* cubic BaZrO3 (space group Pm-3m), -1% biaxial strain in the (111) plane: PBE calculated Eg 3.14 eV; vs experimental value: unstrained BaZrO3 (perovskite, Pm-3m): band gap = 5.0 eV (powder, optical spectroscopy)